Crystal	Space group	Case	Functional	Remark	Maximum zone-center phonon frequency (no LO-TO splitting) [cm⁻¹]	measured
MnFe	P-6m2, no. 187	-	MACE-MPA-0 (machine-learned potential)	without LO-TO splitting	182	-
InGa3As2Sb2	Cmm2, no. 35	+1% biaxial strain in the (001) plane	PBE	without LO-TO splitting	216	-
LiAu2	P6/mmm, no. 191	-	PET-OMat-S (machine-learned potential)	without LO-TO splitting	169	-
Cd2TeSe	P-4m2, no. 115	-4.5% biaxial strain in the (001) plane	PBEsol+D3(BJ)	without LO-TO splitting	194	-
2H-SiC	-	-	SevenNet-l3i5 (machine-learned potential)	without LO-TO splitting	787	SiC (3C (zinc blende), F-43m): highest zone-centre phonon 797.5 cm⁻¹ (292 K, FTIR reflectance)
AlB2	P6/mmm, no. 191	-	PBE	without LO-TO splitting	976	highest zone-centre phonon 980 cm⁻¹ (hexagonal AlB2-type, Raman scattering)
Ta4Cr2N3	C2/m	-	MACE-MPA-0 (machine-learned potential)	without LO-TO splitting	489	-
2H-SiGe	-	-1.2% uniaxial strain along [11-20]	PET-OMAD-S (machine-learned potential)	without LO-TO splitting	403	Si0.5Ge0.5 (diamond-type random alloy, Fd-3m): highest zone-centre phonon 490 cm⁻¹ (film, 300 K, Raman scattering)
Y2ScInN4	C2/m	-	PET-MAD-S 1.6+D3(BJ) (machine-learned potential)	without LO-TO splitting	585	-
GaScO3	R-3c, no. 167	-	r²SCAN	without LO-TO splitting	678	-
MgZnO2	P3m1, no. 156	-	LDA	without LO-TO splitting	554	-
Tl2InGaSe4	I-42m, no. 121	+3% uniaxial strain along [001]	PBE	without LO-TO splitting	232	-